Pb3Si13 [R3m]; PET-OMat-S (machine-learned potential) (remark: without LO-TO splitting); highest zone-center phonon frequency: 466 cm-1
TiCo₂NiAl₂ [Amm2]; EAM (force field) (remark: without LO-TO splitting); highest zone-center phonon frequency: 317 cm-1
Pt₂Si (diplatinum silicide) [Fm-3m]; DFT (LDA) (remark: without LO-TO splitting); highest zone-center phonon frequency: 344 cm-1
Pd₃In₂ [P-3m1]; MACE-MPA-0 (machine-learned potential) (remark: without LO-TO splitting); highest zone-center phonon frequency: 165 cm-1
TiIr₇ [Fm-3m]; GFN1-xTB (tight binding) (remark: without LO-TO splitting); highest zone-center phonon frequency: 173 cm-1
FeIrPdMn [I-4m2]; PET-OMat-S (machine-learned potential) (remark: without LO-TO splitting); highest zone-center phonon frequency: 227 cm-1
Hf₃S [P6₃22]; DFT-PBEsol (remark: without LO-TO splitting); highest zone-center phonon frequency: 434 cm-1
NbMn₈Co₃ [P3m1]; SevenNet-0 (machine-learned potential) (remark: without LO-TO splitting); highest zone-center phonon frequency: 372 cm-1
USn [R-3m], +2.4% uniaxial strain along [0001], other dimensions held; MACE-MPA-0 (machine-learned potential) (remark: without LO-TO splitting); highest zone-center phonon frequency: 132 cm-1
Sc₄RuAu₂Ga [R-3m]; DFT-HSE06 (remark: without LO-TO splitting); highest zone-center phonon frequency: 246 cm-1
Pb₂SSe [R3m]; DFT (LDA) (remark: without LO-TO splitting); highest zone-center phonon frequency: 201 cm-1
phenanthrene (C₁₄H₁₀); HSE06+D3(BJ) (remark: without LO-TO splitting); highest zone-center phonon frequency: 3241 cm-1; vs measured: highest zone-centre phonon = 3088 cm⁻¹ (295 K, Raman scattering)
HfNi2Zn [P4/mmm]; PET-OMat-S (machine-learned potential) (remark: without LO-TO splitting); highest zone-center phonon frequency: 209 cm-1
RuInF₆ [R-3m]; SevenNet-0 (machine-learned potential) (remark: not the ground state; without LO-TO splitting); highest zone-center phonon frequency: 551 cm-1
Rb₂Sb₂SSe₃ [P1]; MACE-MPA-0 (machine-learned potential) (remark: without LO-TO splitting); highest zone-center phonon frequency: 310 cm-1
Lu₄AsTe₃ [Cmmm]; PET-OMAD-S (machine-learned potential) (remark: without LO-TO splitting); highest zone-center phonon frequency: 203 cm-1
MgZrRhIn [F-43m]; SevenNet-0 (machine-learned potential) (remark: without LO-TO splitting); highest zone-center phonon frequency: 252 cm-1
Cu₄Sc₄Se₇S [Imm2]; PET-MAD-S 1.6 (machine-learned potential) (remark: without LO-TO splitting); highest zone-center phonon frequency: 336 cm-1
CoPt3 [I4/mmm]; DFT (LDA) (remark: without LO-TO splitting); highest zone-center phonon frequency: 210 cm-1
ScGa₂AlN₄ [Pmm2]; PET-OMat-S (machine-learned potential) (remark: without LO-TO splitting); highest zone-center phonon frequency: 697 cm-1
Na₂TeCl₄Br₂ [I4/mmm]; DFT-PBEsol (remark: without LO-TO splitting); highest zone-center phonon frequency: 292 cm-1
K₂SiBr₆ [I4/m]; DFT-PBEsol (remark: without LO-TO splitting); highest zone-center phonon frequency: 346 cm-1
BaPbO₂ [P4/mmm]; DFT-PBEsol (remark: without LO-TO splitting); highest zone-center phonon frequency: 271 cm-1
Au₂AgSn [P4/mmm]; MACE-MPA-0 (machine-learned potential) (remark: without LO-TO splitting); highest zone-center phonon frequency: 141 cm-1